First-principles data

When a neutral P vacancy (next to 2 Al and 2 Ga) in In2GaAl2P5 in Cm (30-atom cell) is calculated with PBE+D3, the calculated max. energy gap near EF is 0.584 eV and the calculated gap between the highest occupied and lowest unoccupied levels is 0.000 eV. When GeSi2 in C2/m, no. 12 is calculated with GFN1-xTB (tight binding), the calculated max. energy gap near EF is 0.414 eV and the calculated gap between the highest occupied and lowest unoccupied levels is 0.414 eV. We ran DFT (LDA) on P on the Se site (P_{Se}) in K2SeS2 in Cc, no. 9 (substituted fraction x = 1/6) (remark: doubtful) and found that its calculated max. energy gap near EF is 0.375 eV. We ran HSE06@PBE on SrC2N2S2 in C2/c, no. 15 and found that its calculated max. energy gap near EF is 4.910 eV and its calculated gap between the highest occupied and lowest unoccupied levels is 4.910 eV. When In on the Sn site (In_{Sn}) in chalcopyrite BeSnAs2 in I-42d, no. 122 (25% In substitution) is calculated with DFT-PBEsol, the calculated max. energy gap near EF is 0.557 eV and the calculated gap between the highest occupied and lowest unoccupied levels is 0.000 eV. When LaAlO3 (lanthanum aluminum oxide) in Imma, no. 74 is calculated with PBE0+D3(BJ), the calculated max. energy gap near EF is 6.000 eV and the calculated gap between the highest occupied and lowest unoccupied levels is 6.000 eV. As measured, LaAlO3 (amorphous) has a band gap of 5.6 eV. We ran HSE06@PBE on GeSi3O8 in P2/m and found that its calculated max. energy gap near EF is 5.524 eV and its calculated gap between the highest occupied and lowest unoccupied levels is 5.524 eV. When In on the Ge site (In_{Ge}) in MgGeO3 (magnesium metagermanate) in C2/m, no. 12 (16.7% In substitution) is calculated with hybrid DFT (HSE06), the calculated max. energy gap near EF is 3.078 eV, the calculated gap between the highest occupied and lowest unoccupied levels is 1.015 eV, the net spin magnetisation per cell is 1 μ_B and the maximum site-projected spin moment is 0.676 μ_B. In experiments on undoped MgGeO3 (Pbca), the optical gap is 5.68 eV (polycrystal, 295 K, diffuse reflectance). We ran PBEsol+U on Cd on the Li site (Cd_{Li}) in LiNbS3 in R-3, no. 148 (substituted fraction x = 1/6) and found that its calculated max. energy gap near EF is 0.679 eV and its calculated gap between the highest occupied and lowest unoccupied levels is 0.000 eV. We ran PBE0@PBE on a neutral B-on-As antisite in cristobalite-type BAsO4 in I-4 (30-atom cell) and found that its calculated max. energy gap near EF is 4.037 eV, its calculated gap between the highest occupied and lowest unoccupied levels is 3.213 eV, its net spin magnetisation per cell is 2 μ_B and its maximum site-projected spin moment is 0.281 μ_B. When a neutral Y vacancy in YAl2N3 in P-3m1 (24-atom cell) is calculated with hybrid DFT (HSE06), the calculated max. energy gap near EF is 0.997 eV, the calculated gap between the highest occupied and lowest unoccupied levels is 0.000 eV, the net spin magnetisation per cell is 2.997 μ_B and the maximum site-projected spin moment is 0.290 μ_B. We ran PBE0@PBE on MgZnSi2N4 in P2_1, no. 4 and found that its calculated max. energy gap near EF is 5.641 eV and its calculated gap between the highest occupied and lowest unoccupied levels is 5.641 eV. We ran LDA (VWN) on ZnSiN2 (zinc silicon nitride) in R-3m, no. 166 and found that its calculated max. energy gap near EF is 2.167 eV and its calculated gap between the highest occupied and lowest unoccupied levels is 2.167 eV. We ran DFT-PBEsol on As substituting for Se in cubic Na3SbSe4 in I-43m (1 in 16) and found that its calculated max. energy gap near EF is 0.403 eV and its calculated gap between the highest occupied and lowest unoccupied levels is 0.000 eV. We ran AM05 on S on the P site (S_{P}) (site 1 of 3) in Al2PAs in Pm, no. 6 (16.7% S substitution) and found that its calculated max. energy gap near EF is 1.095 eV and its calculated gap between the highest occupied and lowest unoccupied levels is 0.000 eV. We ran DFT-PBE on RbScO2 in P6_3/mmc, no. 194 (with -4.5% equibiaxial strain applied parallel to (0001)) and found that its calculated max. energy gap near EF is 3.355 eV and its calculated gap between the highest occupied and lowest unoccupied levels is 3.355 eV. When a neutral vacant Y site (Va_{Y}) in Y2ScAlN4 in R-3m, no. 166 (32 atoms per supercell) is calculated with DFT-PBE (remark: doubtful: the moment doesn't fit the electron count, so bands are partly filled on this k-mesh), the calculated max. energy gap near EF is 0.602 eV and the calculated gap between the highest occupied and lowest unoccupied levels is 0.000 eV. We ran optB88-vdW on Sn substituting for Al in Sc2AlInN4 in P2/m (1 in 4) and found that its calculated max. energy gap near EF is 1.616 eV and its calculated gap between the highest occupied and lowest unoccupied levels is 0.000 eV. When neutral Cu at an interstitial site (Cu_{i}) in SnSi4C5 in R3m, no. 160 (30 atoms per supercell) is calculated with PBE+D3(BJ), the calculated max. energy gap near EF is 0.426 eV and the calculated gap between the highest occupied and lowest unoccupied levels is 0.000 eV. We ran DFT-PBE on a neutral vacant Te site (Va_{Te}) (next to 1 Cd and 3 Mg) in CdMg3SeTe3 in Pmm2, no. 25 (32 atoms per supercell) and found that its calculated max. energy gap near EF is 1.905 eV and its calculated gap between the highest occupied and lowest unoccupied levels is 1.905 eV. When GaN (gallium mononitride) (with +0.75% equibiaxial strain applied parallel to (0001)) is calculated with HSE06@PBE, the calculated max. energy gap near EF is 2.844 eV and the calculated gap between the highest occupied and lowest unoccupied levels is 2.844 eV. In experiments on unstrained GaN (hexagonal, P63mc), the band gap is 3.36 eV (300 K). When Pb2SO5 in C2/m is calculated with DFT (r2SCAN), the calculated max. energy gap near EF is 3.582 eV and the calculated gap between the highest occupied and lowest unoccupied levels is 3.582 eV. We ran hybrid DFT (HSE06) on B20 iron monosilicide and found that its calculated max. energy gap near EF is 1.536 eV and its calculated gap between the highest occupied and lowest unoccupied levels is 1.536 eV. Experimentally, it has a band gap of 0.06 eV (cubic, single crystal, electrical resistivity). We ran optB88-vdW on W4S7Se in P3m1, no. 156 and found that its calculated max. energy gap near EF is 0.839 eV and its calculated gap between the highest occupied and lowest unoccupied levels is 0.839 eV. We ran B3LYP on a neutral vacant Hf site (Va_{Hf}) in HfZrO4 (hafnium zirconate) in P-4m2, no. 115 (24 atoms per supercell) and found that its calculated max. energy gap near EF is 2.928 eV, its calculated gap between the highest occupied and lowest unoccupied levels is 2.205 eV, its net spin magnetisation per cell is 4 μ_B and its maximum site-projected spin moment is 0.682 μ_B. When a neutral vacant Te site (Va_{Te}) (next to 2 Bi and 1 In) in a sheet of Bi2InSbTe6 (20 atoms per supercell) is calculated with HSE06@PBE, the calculated max. energy gap near EF is 0.601 eV and the calculated gap between the highest occupied and lowest unoccupied levels is 0.601 eV. We ran PBE0 on Cs2SnBr2I4 in I4/mmm, no. 139 and found that its calculated max. energy gap near EF is 2.348 eV and its calculated gap between the highest occupied and lowest unoccupied levels is 1.976 eV. Experiment gives Cs2SnBr2I4 (alloy, Fm-3m) a band gap of 1.4 eV (film, from diffuse reflectance spectra). When wurtzite cadmium(II) sulfide in P6_3mc, no. 186 is calculated with optB86b-vdW, the calculated max. energy gap near EF is 1.140 eV and the calculated gap between the highest occupied and lowest unoccupied levels is 1.140 eV. As measured, CdS (P63mc) has a band gap of 2.45 eV (wurtzite). When HfTiO4 (hafnium titanate) in P-42_1m, no. 113 is calculated with mBJ, the calculated max. energy gap near EF is 3.362 eV and the calculated gap between the highest occupied and lowest unoccupied levels is 3.362 eV. Measurements on HfTiO4 (orthorhombic, Pbcn) find an optical gap of 3.42 eV (film, annealed, indirect allowed transition, XPS Hf:Ti 0.38:0.62, optical absorption). We ran DFT (r2SCAN) on a neutral Mg vacancy (site 2 of 2) in MgZn3O4 in P3m1 (48-atom cell) (remark: doubtful: the moment doesn't fit the electron count, so bands are partly filled on this k-mesh) and found that its calculated max. energy gap near EF is 1.600 eV and its calculated gap between the highest occupied and lowest unoccupied levels is 0.000 eV. Experiment gives MgZn3O4 (alloy, P63mc) a band gap of 3.83 eV (film, optical absorption). When a neutral vacant Al site (Va_{Al}) (site 2 of 2) in InAl3P4 in I-42m, no. 121 (32 atoms per supercell) is calculated with hybrid DFT (HSE06), the calculated max. energy gap near EF is 1.546 eV, the calculated gap between the highest occupied and lowest unoccupied levels is 0.000 eV and the maximum site-projected spin moment is 0.100 μ_B. We ran HSE03 on Ge3Si3N8 in P31c, no. 159 and found that its calculated max. energy gap near EF is 4.618 eV and its calculated gap between the highest occupied and lowest unoccupied levels is 4.618 eV.